With rev-vdW-DF2, we obtain for ordered LaSe$_{0.75}$S$_{0.25}$ (space group Pm-3m) a mean atomic volume of 27.7 Å^3/atom. With SCAN, we obtain for BaTiS$_3$ (space group R3m) an aggregate compressional wave velocity V$_P$ of 5.292 km/s, a transverse wave speed c$_T$ in a polycrystalline solid of 2.894 km/s and a Debye temperature from elastic constants of 339.3 K. Calculations on TiMoN$_2$ (space group P-3m1) with DFT (PBE) (remark: doubtful) yield an electronic DOS in a window of about ±0.2 eV centered on the Fermi energy of 0.283 states/eV per atom. With DFT (PBEsol), we obtain for Ca$_3$Hf$_3$Cd$_2$C$_2$ (space group P-4m2) ((001)-plane biaxial strain: +3%) a mean atomic volume of 21.5 Å^3/atom. Calculations on Ba$_4$HfO$_6$ (space group R-3c) ((0001)-plane biaxial strain: +1%) with PET-OMat-S+D3(BJ) (machine-learned potential) yield a mean atomic volume of 18.7 Å^3/atom. Calculations on CrCoO$_3$ (space group R3c) with vdW-DF-cx (remark: not the ground state) yield a magnetic moment of 0.00 μ_B/atom. Calculations on CdHg$_2$SeTe$_2$ (space group P3m1) with DFT (r2SCAN) yield a lowest zone-center optical phonon frequency (negative if imaginary) of 19.92 1/cm. With PBE+U, we obtain for Mn<sub>4</sub>Ni<sub>3</sub>O<sub>12</sub>Y (space group No. 204) an E$_f$ of -1.90 eV atom⁻¹. With DFT (PBEsol), we obtain for D03 Fe$_3$Ga (space group Fm-3m) a mean atomic volume of 11.4 Å^3/atom. In the lab, Fe3Ga (Pm-3m) shows a volume of 12.45 Å³/atom (diffraction). With RPBE, we obtain for cubic perovskite CsPbCl$_3$ an effective mass of electrons of 0.32 mₑ. Calculations on zinc-blende CdTe (space group F-43m) (uniaxial strain ε = -1.2% along [110]) with GLLB-SC yield an effective mass of electrons of 0.08 mₑ. When unstrained CdTe (F-43m) is measured, the electron mass is 0.11 m_e (density-of-states). With PET-OMat-S (machine-learned potential), we obtain for ScAl5N6 (space group P3m1) a compression modulus of 178 GPa. Calculations on Sr2ZrRuO6 (space group P4/mbm) with DFT (PBE) yield an electronic DOS in a window of about ±0.4 eV centered on the Fermi energy of 0.265 states/eV per atom, a spin polarisation in the vicinity of the Fermi level of -47.33 %, a largest on-site spin moment of 1.395 Bohr magnetons and a configurational energy (I4/m ordering taken as zero) of 15.81 meV per atom. Calculations on BaCoSO (space group Cmcm) with RPBE yield a magnetic moment of 0.75 μ_B/atom. With DFT (PBE), we obtain for ordered Mg$_{0.875}$Zn$_{0.125}$O (space group Cmmm) (uniaxial strain ε = -2.25% along [100]) (remark: doubtful) a directionally averaged hole effective mass (harmonic mean) of 1.820 mₑ. With MACE-MPA-0+D3(BJ) (machine-learned potential), we obtain for InSb$_3$SeTe$_5$ (space group Cm) (remark: without LO-TO splitting) a highest optical phonon frequency at Γ of 172 1/cm. With PBE+D3(BJ), we obtain for TiSnPtSe6 (space group Cm) a unit-cell parameter a of 18.61 Å, a b-axis length of 3.711 Å, a c lattice constant of 5.775 Å, a crystallographic density D$_x$ of 6.957 g/cm³, a mean NN distance of 2.548 Å and an angle between the a and c axes of the conventional cell of 90.48 °. With HSE06@PBE, we obtain for ZnTe (space group F-43m) a calculated minimum direct energy gap of 2.202 eV. Experiment gives it a band gap of 2.26 eV (298 K). Calculations on Zr4C3N (space group Pm-3m) with SevenNet-0 (machine-learned potential) yield an E$_f$ of -1.11 eV atom⁻¹. With PBE+D3(BJ), we obtain for MgF$_2$ (space group Pbcn) a calculated bandgap energy of 6.97 eV. Measurements on MgF2 (P42/mnm) find an optical gap of 11.8 eV (single crystal). Calculations on cubic GaAs ((110)-plane biaxial strain: +2.4%) with DFT (PBEsol) yield a calculated bandgap energy of 0.00 eV. Experimentally, unstrained GaAs (sphalerite, F-43m) has a band gap of 1.43 eV (at Γ). With DFT (PBEsol), we obtain for ordered Sn$_{0.75}$Ge$_{0.25}$O$_2$ (space group C2/m) a calculated minimum direct energy gap of 0.549 eV. Calculations on MoOs$_2$Al (space group Fm-3m) with MACE-MPA-0 (machine-learned potential) yield an aggregate compressional wave velocity V$_P$ of 5.733 km/s, a transverse wave speed c$_T$ in a polycrystalline solid of 2.468 km/s and a Debye temperature from elastic constants of 342.8 K. With DFT (PBEsol), we obtain for a sheet of WSeTe (-2% biaxial strain in its plane) a lowest zone-center optical phonon frequency (negative if imaginary) of 139.8 1/cm.